Simulation summary

Formula & Symmetry & System & experiment & Method & Remark & Calculated band gap [eV] \\
\hline
ordered ZnS$_{0.5}$Te$_{0.5}$ & R3m, No. 160 & - & ZnS0.5Te0.5 (alloy): band gap 2.36 eV & RPBE & - & 0.4 \\
ordered Al$_{1.5}$Ga$_{0.5}$O$_3$ & R3, No. 146 & - & Al1.5Ga0.5O3 (alloy, R-3c): band gap 7.88 eV (film, XPS energy-loss onset) & optB88-vdW & - & 5.2 \\
ordered Si$_{0.125}$Ge$_{0.875}$ & Pmm2, No. 25 & - & - & GFN1-xTB (tight binding) & doubtful: the gap is so narrow that the bands may be crossed or inverted & 0.1 \\
Ge$_2$Ga$_2$O$_5$ & P$\bar{3}$m1, No. 164 & - & - & HSE06@PBE & - & 1.5 \\
Fe3Co2Pt & P-3m1 & on the lattice of Fe3Co2Ni & - & GGA-PBEsol & - & 0.0 \\
Hf$_2$ZrBa$_3$O$_9$ & Cmmm, No. 65 & - & - & GGA-PBEsol & - & 3.3 \\
In$_2$ZnSe$_4$ & Aem2, No. 39 & - & In2ZnSe4 (defect chalcopyrite, I-4): band gap 1.82 eV (photoelectric) & HSE06@PBE & - & 1.8 \\
Zr$_2$YKO$_6$ & P4/mmm, No. 123 & on the lattice of KLaZr2O6 & - & AM05 & - & 2.7 \\
Nb$_2$HfN$_3$ & P4/mmm, No. 123 & at 6 GPa & - & r²SCAN & - & 0.0 \\
Ga4Al4P3As5 & Pm & - & - & RPBE & - & 1.2 \\
Cd3Sn5O8 & Fmm2 & - & - & GGA-PBE & - & 0.0 \\
1T-HfSe2 & P-3m1 & +0.5% biaxial strain in the (0001) plane & unstrained HfSe2 (CdI2 type, P-3m1): band gap 1.13 eV (indirect, optical absorption) & LDA (VWN)+SOC & - & 0.0 \\
AsAlO$_3$ & R3m, No. 160 & at 4.5 GPa & - & r²SCAN & - & 4.1 \\
NbKS$_3$ & R3m, No. 160 & - & - & GW (G0W0 from PBE) & - & 1.0 \\
ordered Ge$_{0.5}$Si$_{0.5}$O$_2$ & Cmmm, No. 65 & - & - & HSE03 & - & 4.8 \\
Pt2Bi & P4/nmm & - & - & GGA-PBE & - & 0.0 \\